First-principles data

r2SCAN+D3(BJ) gives LiSbSe2 [R-3m] a conduction-band effective mass of 0.20 mₑ.

DFT-r2SCAN predicts that delafossite CuRhO<sub>2</sub> [R-3m] (-1.6% uniaxial deformation along [1-100]) (remark: doubtful) has a conduction-band effective mass of 0.55 mₑ.

In the lab, Ga1 In1 P2 (alloy, F-43m) shows an electron mass of 0.092 m_e (film, optically detected cyclotron resonance). DFT-PBE gives Ga1 In1 P2 [R3m] (+1% equibiaxial strain in (0001)) a conduction-band effective mass of 0.06 mₑ.

AM05 predicts that Ba2 F12 Ta1 Y1 [C222] (remark: doubtful) has a conduction-band effective mass of 7.10 mₑ.